DFT results

PBEsol, from the optical spectrum gives tetragonal Bi2SrLiBr (P4/nmm) (wavelength: 633, thickness: 10) a plasma energy of the free electrons of 6.12 eV.

r2SCAN, from the optical spectrum predicts that Cs2Hg3PbBi4 (P-4m2) has a plasma energy of the free electrons of 2.44 eV.

r2SCAN, from the optical spectrum gives rhombohedral Sn5AgSb3P (R3m) a plasma energy of the free electrons of 4.50 eV.

r2SCAN+rVV10, from the optical spectrum predicts that monoclinic HfSc2Se4 (P2/c) (wavelength: 633, thickness: 200) has a plasma energy of the free electrons of 3.65 eV.

PBEsol, from the optical spectrum predicts that tetragonal Ga7SrP (I4mm) (wavelength: 532, thickness: 10) has a plasma energy of the free electrons of 4.80 eV.

r2SCAN, from the optical spectrum predicts that tetragonal CuZr2 has a plasma energy of the free electrons of 3.89 eV.

PBE, from the optical spectrum gives tetragonal TlLi7Se2 (I4/mmm) (wavelength: 633, thickness: 10) a plasma energy of the free electrons of 3.26 eV.

PBEsol, from the optical spectrum predicts that SrGa8 (I4/mmm) (wavelength: 800, thickness: 10) has a plasma energy of the free electrons of 6.18 eV.

PBEsol, from the optical spectrum gives RhPd4InSe (P4/mmm) (wavelength: 633, thickness: 10) a plasma energy of the free electrons of 2.38 eV.

r2SCAN, from the optical spectrum predicts that orthorhombic In3MgLi2 (Pmma) (wavelength: 190, thickness: 10) has a plasma energy of the free electrons of 5.81 eV.

r2SCAN+rVV10, from the optical spectrum predicts that CsScPt4P2 (P4/mmm) has a plasma energy of the free electrons of 3.21 eV.

r2SCAN, from the optical spectrum gives Li4Pt3Bi3 (Imm2) (wavelength: 633, thickness: 10) a plasma energy of the free electrons of 5.05 eV.

r2SCAN+rVV10, from the optical spectrum predicts that tetragonal AgCs2Br4 (I4/mmm) has a plasma energy of the free electrons of 1.63 eV.

r2SCAN, from the optical spectrum gives Cu3S2 (P63/mmc) a plasma energy of the free electrons of 3.57 eV.

r2SCAN, from the optical spectrum predicts that cubic Zn2PdLi (Fm-3m) has a plasma energy of the free electrons of 8.57 eV.

r2SCAN, from the optical spectrum gives ScGe2 (Cmcm) a plasma energy of the free electrons of 5.60 eV.

r2SCAN, from the optical spectrum predicts that Li3Pt2Sb2 (P-4m2) has a plasma energy of the free electrons of 6.45 eV.

PBEsol, from the optical spectrum gives Ba2PtBi2 (Immm) (wavelength: 633, thickness: 10) a plasma energy of the free electrons of 1.88 eV.

r2SCAN, from the optical spectrum gives trigonal Be2ScP2 (P-3m1) a plasma energy of the free electrons of 4.60 eV.

r2SCAN, from the optical spectrum predicts that orthorhombic Al3InLa4 (Amm2) (wavelength: 633, thickness: 10) has a plasma energy of the free electrons of 2.46 eV.

r2SCAN+rVV10, from the optical spectrum predicts that tetragonal BiSrI (I4/mmm) has a plasma energy of the free electrons of 4.18 eV.

r2SCAN, from the optical spectrum gives rocksalt hafnium mononitride (wavelength: 633, thickness: 10) a plasma energy of the free electrons of 9.33 eV. As measured, HfN (Fm-3m) has a plasma energy of 7.3 eV (film, 295 K, Drude-Lorentz fit to published optical spectra).

r2SCAN+rVV10, from the optical spectrum predicts that rhombohedral Hg5O (R-3m) has a plasma energy of the free electrons of 4.78 eV.

r2SCAN, from the optical spectrum predicts that L12 ZnPt3 has a plasma energy of the free electrons of 6.59 eV.